DFT results

Experimentally, Fe (Im-3m) has a C12 of 141 GPa (α, bcc, single crystal, 298 K), a C44 of 116 GPa (α, 298 K), an ordered moment of 2.2 μB (for Fe, by neutron scattering), a Poisson's ratio of 0.29 (α, 298 K), a longitudinal speed of sound of 5.81 km/s (polycrystal, 300 K) and a transverse speed of sound of 3240 m/s (293 K). When ferrite (Fe) is calculated with DFT-PBE, the elastic modulus C12 is 145.7 GPa, the elastic modulus C44 is 99.84 GPa, the largest single-site spin moment (m_max) is 2.167 μ_B, the polycrystalline Poisson's ratio ν (Hill average) is 0.306, the polycrystalline P-wave velocity is 6.083 km/s and the transverse wave speed cT in a polycrystalline solid is 3.218 km/s.

In the lab, Co (Fm-3m) shows a C12 of 160 GPa (298 K) and a C44 of 92 GPa (298 K). In the lab, Co (cubic close-packed (fcc), nanocrystalline, Fm-3m) shows an ordered moment of 1.8 μB (film, 21.6 nm, for Co, 300 K, SQUID magnetometry). We ran DFT-PBE on Co (Fm-3m) and found that its elastic modulus C12 is 171.1 GPa, its elastic modulus C44 is 143.1 GPa and its largest single-site spin moment (m_max) is 1.680 μ_B.

Experimentally, Ni (Fm-3m) has a C12 of 147.3 GPa (fcc), a C44 of 124 GPa (fcc, single crystal) and an ordered moment of 0.6 μB (for Ni, reduced to saturation at 0 K). We ran DFT (LDA) on Ni (Fm-3m) and found that its elastic modulus C12 is 208.9 GPa, its elastic modulus C44 is 159.6 GPa and its largest single-site spin moment (m_max) is 0.643 μ_B.

When MnPd3 (long-period Cu3Au-type superlattice, I4/mmm) is measured, the ordered moment is 4.1 μB (powder, for Mn, neutron diffraction). When L12 MnPd3 (Pm-3m) is calculated with DFT-PBEsol, the elastic modulus C12 is 152.2 GPa, the elastic modulus C44 is 102.0 GPa, the largest single-site spin moment (m_max) is 3.848 μ_B, the polycrystalline Poisson's ratio ν (Hill average) is 0.325, the polycrystalline P-wave velocity is 5.042 km/s and the transverse wave speed cT in a polycrystalline solid is 2.569 km/s.

We ran DFT-PBE on NiMn (P4/mmm) (in the unit cell of IrMn) and found that its elastic modulus C12 is 9.92 GPa, its elastic modulus C13 is 92.77 GPa, its elastic modulus C33 is 154.6 GPa, its elastic modulus C44 is 68.00 GPa, its largest single-site spin moment (m_max) is 3.522 μ_B and its polycrystalline Poisson's ratio ν (Hill average) is 0.298.

We ran DFT-PBEsol on NiPd (P4/nmm) and found that its elastic modulus C12 is 132.6 GPa, its elastic modulus C13 is 185.5 GPa, its elastic modulus C33 is 250.6 GPa, its elastic modulus C44 is 118.6 GPa, its largest single-site spin moment (m_max) is 0.765 μ_B and its direction-averaged ωp is 5.994 eV.